Computed values

| Formula | Space group | System | Functional | Remark | Result | experimental value |
|---|---|---|---|---|---|---|
| trigonal Nb₂MoO₆ | P3̄1m | P3̄1m atomic arrangement with 33% mixed pairs | r2SCAN meta-GGA | - | D_calc 6.147 g/cm^3; mean distance to the closest neighbouring atom 1.995 angstrom; a-axis lattice constant 4.966 angstrom; lattice constant c 9.556 angstrom | - |
| tetragonal MgAg₂ZrSe₄ | I4̄ | +2.4% (001) biaxial strain | AM05 | - | hole eff. mass (directional harmonic avg.) 1.057 m_0 | - |
| monoclinic Ge₄SeS₃ | Cm | - | r2SCAN+rVV10 | - | volume per atom 24 Å^3/atom | - |
| trirutile WV₂O₆ | - | - | DFT (PBEsol) | - | density of states N(E) averaged over approximately EF ± 0.4 eV 0.568 states/eV per atom; spin polarization around the Fermi energy 44.09 %; largest local spin magnetic moment μ_spin 1.254 Bohr magnetons | ordered moment 0.9 μB (for V, neutron powder diffraction) |
| trigonal NaRuS₂ | P3̄m1 | - | DFT (PBEsol) | without LO-TO splitting | maximum zone-center phonon frequency (no LO-TO splitting) 316 1/cm | - |
| orthorhombic AlWTiHf₂N₅ | Imm2 | uniaxially strained by -2% along [010] | DFT (PBEsol) | - | density of states N(E) averaged over approximately EF ± 0.2 eV 0.387 states/eV per atom; strain energy 7.891 meV/atom; σ (uniaxial, tension positive) -12.60 GPa | - |
| tetragonal VCu₂Ge | I4/mmm | uniaxially strained by -2% along [110] | r2SCAN meta-GGA | - | a-axis lattice constant 3.547 angstrom; lattice constant c 8.152 angstrom; D_calc 8.117 g/cm^3; mean distance to the closest neighbouring atom 2.484 angstrom; minimum first-shell coordination distance d_min of Ge 2.484 angstrom; d_max from Ge to its first coordination shell 2.702 angstrom | - |
| KMgIrCl6 | P312 | - | r2SCAN meta-GGA | doubtful | CBM effective mass 3.88 m_0 | - |
| Zn2SSe | R3m | at 1.5 GPa | r2SCAN meta-GGA | - | CBM effective mass 0.17 m_0 | - |
| cubic LiMgAl₄ | F4̄3m | - | OFR2 | doubtful | density of states N(E) averaged over approximately EF ± 0.2 eV 0.568 states/eV per atom | - |
| monoclinic moly disulfide (MoS₂) | C2/m | - | PET-MAD-S 1.6 (machine-learned potential) | doubtful: it includes the strain energy of another functional's geometry | formation energy from the elements -0.8 eV/atom | MoS2 (molybdenite, P63/mmc): formation enthalpy -271.8 kJ/mol (298.15 K) |
| tetragonal TaSiP | P4/nmm | - | DFT (PBEsol) | - | formation energy from the elements -0.7 eV/atom | - |
| orthorhombic In₃GaAs₂Sb₂ | Pmm2 | uniaxially strained by +1% along [010] | DFT-LDA | - | volume per atom 29 Å^3/atom | - |
| Pd2Ge3 | P63/mmc | - | PET-OMat-S (machine-learned potential) | - | arithmetic mean of the Voigt and Reuss shear moduli 24.57 GPa; Hill-averaged Young's modulus 67.93 GPa; c11 116.4 GPa; c12 82.34 GPa; c13 77.46 GPa; c33 168.1 GPa | - |
| hexagonal Co₆AlGaSi₄ | P6/mmm | - | PET-OMat-S (machine-learned potential) | - | lowest zone-center optical phonon frequency (negative if imaginary) 55.88 1/cm | - |
| monoclinic AlAsSe | P2₁/m | - | MS2 | doubtful: it includes the strain energy of another functional's geometry | formation energy from the elements -0.6 eV/atom | - |
| AgS2TaO7 | Cmcm | - | PET-OMat-S+D3(BJ) (machine-learned potential) | - | volume per atom 14 Å^3/atom | - |
| tetragonal Ca₂CrO₃I | P4/nmm | fixed Ca₂CrO₃Br cell | HSE06+D3(BJ) | - | calculated band-gap energy 3.6 eV | - |
| tetragonal VFe₃ | I4/mmm | fixed VPt₃ cell | PET-OMat-S (machine-learned potential) | - | c11 -32.85 GPa; c12 -13.39 GPa; c13 -0.67 GPa; c33 -2.07 GPa; c44 61.72 GPa | - |
| SrBr2 | R-3m | - | HSE06+D3 | - | c33 9.77 GPa; c44 3.51 GPa; Voigt-Reuss-Hill Poisson ratio ν_VRH 0.281 | - |
| VTiSe3Te | Cm | - | rev-vdW-DF2 | - | volume per atom 22 Å^3/atom | - |
| Fe3CoPd2Ni6 | P4mm | +1% biaxial strain in the (110) plane | EAM (force field) | - | volume per atom 12 Å^3/atom | - |
| monoclinic La₂Mo₂C₃ | C2/m | -1.5% (100) biaxial strain | DFT (PBEsol) | - | volume per atom 16 Å^3/atom | - |
| fluorite-type silicon(IV) oxide | - | - | non-SCC DFTB (tight binding) | - | energy relative to the P1 phase 1569 meV/atom | - |
| orthorhombic Y₂VCo₂ | Immm | fixed Y₂TaCo₂ cell | r2SCAN meta-GGA | - | density of states N(E) averaged over approximately EF ± 0.2 eV 1.195 states/eV per atom | - |
| triclinic C₁₄H₁₀As₄ | P1̄ | - | rVV10 | - | CBM effective mass 0.57 m_0 | - |
| rhombohedral Tl₃AsS₃ | R3m | -1.6% (0001) biaxial strain | GW (G0W0@PBE) | - | calculated Eg (direct) 1.283 eV | - |
| Ca2IrNi3P4 | P-4m2 | at 4 GPa | DFT (PBEsol) | - | density of states N(E) averaged over approximately EF ± 0.2 eV 0.534 states/eV per atom | - |
| tetragonal NbRu₈ | I4/mmm | - | GFN1-xTB (tight binding) | - | volume per atom 14 Å^3/atom | - |
| hexagonal titanium(II) selenide (TiSe) | P6₃/mmc | - | DFT-LDA | - | volume per atom 16 Å^3/atom | volume 17.06 Å³/atom (diffraction) |
| Hg6S5Te | R3 | - | Stillinger-Weber (force field) | - | c44 19.75 GPa; Voigt-Reuss-Hill Poisson ratio ν_VRH 0.344; longitudinal wave velocity of the polycrystalline aggregate 3.438 km/s; transverse sound velocity vt of the polycrystalline aggregate 1.675 km/s; Debye temperature ΘD from the average sound velocity 188.3 K | - |
| hexagonal Ti₂SiC | P6₃/mmc | - | DFT (PBEsol) | doubtful | density of states N(E) averaged over approximately EF ± 0.2 eV 0.363 states/eV per atom | - |